{"compound": "AsBa3H3Mg3Sb2", "space_group": "R3", "method": "LAK", "cell volume per atom [A^3/atom]": 25.6}
{"compound": "BaNi", "space_group": "P6_3/mmc", "method": "HSE06", "cell volume per atom [A^3/atom]": 27.4}
{"compound": "Y6Zn3HgIn2", "space_group": "I4mm", "method": "r2SCAN", "cell volume per atom [A^3/atom]": 24.4}
{"compound": "Co4PtNi", "space_group": "P6/mmm", "system": "at 12 GPa", "method": "PET-OMat-S (machine-learned potential)", "cell volume per atom [A^3/atom]": 11.2}
{"compound": "ZrSn3Se8", "space_group": "P2/m", "method": "rVV10", "cell volume per atom [A^3/atom]": 27.0}
{"compound": "SiO2", "space_group": "I-4", "method": "r2SCAN", "cell volume per atom [A^3/atom]": 15.9, "observed": "SiO2 (P3221): volume 12.55 Å³/atom (diffraction)"}
{"compound": "Al4CuO8Sc", "space_group": "R3m", "method": "HSE06", "cell volume per atom [A^3/atom]": 9.8}
{"compound": "AgAs2In3S2", "space_group": "P-4m2", "system": "P = 1.5 GPa", "method": "MACE-MPA-0 (machine-learned potential)", "cell volume per atom [A^3/atom]": 26.9}
{"compound": "NTi2Zn MAX phase", "system": "biaxially strained by -1% in the (0001) plane", "method": "PET-MAD-S 1.6 (machine-learned potential)", "cell volume per atom [A^3/atom]": 12.7}
{"compound": "2H-SnS2", "space_group": "P-3m1", "system": "+0.8% uniaxial strain along [11-20]", "method": "PET-OMAD-S+D3(BJ) (machine-learned potential)", "cell volume per atom [A^3/atom]": 21.1}
{"compound": "AsBiPb2Sb2Zn2", "space_group": "P1", "method": "HSE06", "cell volume per atom [A^3/atom]": 32.1}
{"compound": "ordered Cd0.5Hg0.5S0.5Se0.5", "space_group": "P3m1", "method": "r2SCAN", "cell volume per atom [A^3/atom]": 27.4}
{"compound": "Cu2ScGaS4", "space_group": "I-4", "method": "PBEsol", "cell volume per atom [A^3/atom]": 19.3}
{"compound": "In5NAs4", "space_group": "Imm2", "method": "r2SCAN", "cell volume per atom [A^3/atom]": 25.4}
{"compound": "SnZr3", "space_group": "Cmcm", "method": "PBEsol", "cell volume per atom [A^3/atom]": 21.5, "observed": "SnZr3 (Pm-3n): volume 22.31 Å³/atom (diffraction)"}
{"compound": "rock-salt CsF", "space_group": "Fm-3m", "system": "+2.25% biaxial strain in the (001) plane", "method": "r2SCAN", "cell volume per atom [A^3/atom]": 28.1, "observed": "unstrained CsF (Fm-3m): volume 27.11 Å³/atom (diffraction)"}
{"compound": "AlAsIn3N3", "space_group": "Cm", "method": "r2SCAN", "cell volume per atom [A^3/atom]": 16.7}
{"compound": "Ga2BN2P", "space_group": "Imm2", "method": "N12", "cell volume per atom [A^3/atom]": 11.3}
{"compound": "Ag8SF6", "space_group": "R-3", "method": "SG4", "cell volume per atom [A^3/atom]": 15.6}
{"compound": "VInF3", "space_group": "Pm-3m", "system": "-3% biaxial strain in the (111) plane", "method": "HSE06", "cell volume per atom [A^3/atom]": 14.5}
{"compound": "BBr2CsMgO3Zn", "space_group": "R3", "method": "HSE06", "cell volume per atom [A^3/atom]": 25.4}
{"compound": "wurtzite BeTe", "system": "P = 4 GPa", "method": "HSE06", "cell volume per atom [A^3/atom]": 21.0}
{"compound": "Cu2HgSSeSnTe2", "space_group": "P1", "method": "HSE06", "cell volume per atom [A^3/atom]": 26.6}
{"compound": "LaNi2TiZn", "space_group": "I-4m2", "method": "SevenNet-l3i5 (machine-learned potential)", "cell volume per atom [A^3/atom]": 17.6}
{"compound": "Au3In", "space_group": "Pmm2", "method": "MS-PBEl", "cell volume per atom [A^3/atom]": 18.3, "observed": "Au3In (Pmmn): volume 17.98 Å³/atom (diffraction)"}
{"compound": "Cu4La3LuO4", "space_group": "I4mm", "method": "optPBE-vdW", "cell volume per atom [A^3/atom]": 19.4}
{"compound": "CdBiO2Cl", "space_group": "P21/m", "method": "r2SCAN+D4", "cell volume per atom [A^3/atom]": 18.7, "observed": "volume 18.65 Å³/atom (293 K, diffraction)"}
{"compound": "Ga3AlNP3", "space_group": "Pmm2", "method": "PET-MAD-S 1.6 (machine-learned potential)", "cell volume per atom [A^3/atom]": 17.8}
{"compound": "Zn7S5SeTe", "space_group": "R3m", "method": "MACE-MPA-0 (machine-learned potential)", "cell volume per atom [A^3/atom]": 18.0}
{"compound": "BaF5La", "space_group": "C2/c", "method": "PET-MAD-S 1.6 (machine-learned potential)", "cell volume per atom [A^3/atom]": 16.5}
{"compound": "AuBaSn3", "space_group": "I4mm", "method": "r2SCAN+rVV10", "cell volume per atom [A^3/atom]": 28.1, "observed": "volume 27.75 Å³/atom (293 K, diffraction)"}
{"compound": "Rb2SnTe4Zn2", "space_group": "C2/m", "method": "r2SCAN+SOC", "cell volume per atom [A^3/atom]": 34.6}